According to r2SCAN+rVV10, InZnRhO4 (Imma) has a volume per atom of 11.7 Å³ per atom. At the HSE06 level, BaZnAuGa₂ (Imm2) shows a volume per atom of 22.7 Å³ per atom. According to PET-MAD-S 1.6 (machine-learned potential), ZrAl3-type Pd₃In (+2% biaxial strain parallel to (100)) has a volume per atom of 16.2 Å³ per atom. At the PET-OMat-S (machine-learned potential) level, Pb₃MgPtTe₅ (R3m) shows a volume per atom of 30.2 Å³ per atom. At the r²SCAN level, BaSr₂Ga (P4/mmm) shows a volume per atom of 43.7 Å³ per atom. At the HSE06 level, Ba₂AgAuO₄ (C2/m) shows a volume per atom of 17.9 Å³ per atom. At the HSE06 level, C15 NbCo₂ shows a volume per atom of 12.3 Å³ per atom. In the lab, it shows a volume of 12.95 Å³/atom (diffraction). At the r²SCAN level, Fe2NiPd (C2/m) shows a volume per atom of 12.5 Å³ per atom. At the PET-MAD-S 1.6 (machine-learned potential) level, ordered W₀.₅Mo₀.₅Si₁.₇₅Ge₀.₂₅ (I4mm) (pressure: 3 GPa) shows a volume per atom of 13.3 Å³ per atom. According to r2SCAN+rVV10, NaMoTl2F6 (Fm-3m) has a volume per atom of 15.5 Å³ per atom. As measured, it has a volume of 16.17 Å³/atom (diffraction). At the GGA-PBEsol level, AgInBr₂I₂ (P1) shows a volume per atom of 37.5 Å³ per atom. At the PET-OMat-S (machine-learned potential) level, zinc-blende CdS (F4̄3m) ([001] axis strained uniaxially by +1%) shows a volume per atom of 26.2 Å³ per atom. Experiment gives unstrained CdS (F-43m) a volume of 24.81 Å³/atom (diffraction). According to r²SCAN, TaIr₂Cu (Immm) has a volume per atom of 14.4 Å³ per atom. According to WC, ordered Li₃Sb₀.₅As₀.₅ (P4/mmm) ((1,1) superlattice) has a volume per atom of 15.9 Å³ per atom. At the PET-OMat-S (machine-learned potential) level, Ti₄ZnCoN₂ (Amm2) (+2.4% biaxial strain parallel to (010)) shows a volume per atom of 12.6 Å³ per atom. According to PET-OMat-S+D3(BJ) (machine-learned potential), ordered Cd₀.₆Mg₀.₄Te (Imm2) has a volume per atom of 34.0 Å³ per atom. At the MACE-MPA-0 (machine-learned potential) level, MoNi₂Ru (P4/mmm) shows a volume per atom of 12.9 Å³ per atom. At the GGA-PBEsol level, Li₃TaO₄ (C2/m) (+2% biaxial strain parallel to (001)) shows a volume per atom of 9.6 Å³ per atom. When unstrained Li3TaO4 (C2/c) is measured, the volume is 9.43 Å³/atom (293 K, diffraction). At the HSE06 level, Cd5STe4 (R3m) (-0.8% uniaxial strain along [1-100]) shows a volume per atom of 33.2 Å³ per atom. According to LAK, defect chalcopyrite CdAl2S4 (I-4) has a volume per atom of 23.4 Å³ per atom. When CdAl2S4 (I-4) is measured, the volume is 22.82 Å³/atom (diffraction). At the MACE-MPA-0 (machine-learned potential) level, Hf₂Sn (I4/mcm) shows a volume per atom of 21.9 Å³ per atom. At the r²SCAN level, ZnNbPt₂ (P4/mmm) shows a volume per atom of 15.2 Å³ per atom. At the HSE06 level, ordered Ga₀.₂₅Al₀.₇₅Sb (Pmm2) shows a volume per atom of 29.3 Å³ per atom. According to r²SCAN, Y₃CdAl₃Ge₂ (P6̄2m) has a volume per atom of 20.9 Å³ per atom. According to HSE06, Zr₂CuAs₄ (P4̄m2) (+0.75% biaxial strain parallel to (001)) has a volume per atom of 18.6 Å³ per atom. According to HSE06, LiAgGa2S4 (I-42m) (+2.4% biaxial strain in the (001) plane) has a volume per atom of 21.2 Å³ per atom. According to EAM (force field), WPt₅ (P6̄2m) (pressure: 3 GPa) has a volume per atom of 15.5 Å³ per atom. According to r2SCAN+D3(BJ), BiSbOS₂ (P4/nmm) (-3% biaxial strain parallel to (001)) has a volume per atom of 20.0 Å³ per atom. According to GGA-PBEsol, ordered Cs₀.₂₅Rb₀.₇₅HPo (Imm2) has a volume per atom of 33.4 Å³ per atom. According to r²SCAN, VF3 (Pm-3m) has a volume per atom of 14.2 Å³ per atom. Experiment gives VF3 (R-3c) a volume of 12.95 Å³/atom (diffraction). According to HSE12s, Sc₃Se₂S (Immm) ([001] axis strained uniaxially by +2%) has a volume per atom of 19.4 Å³ per atom. According to r2SCAN+D3(BJ), ordered Sr₂.₅Ca₀.₅Ag₂Zn (C2/m) has a volume per atom of 27.9 Å³ per atom.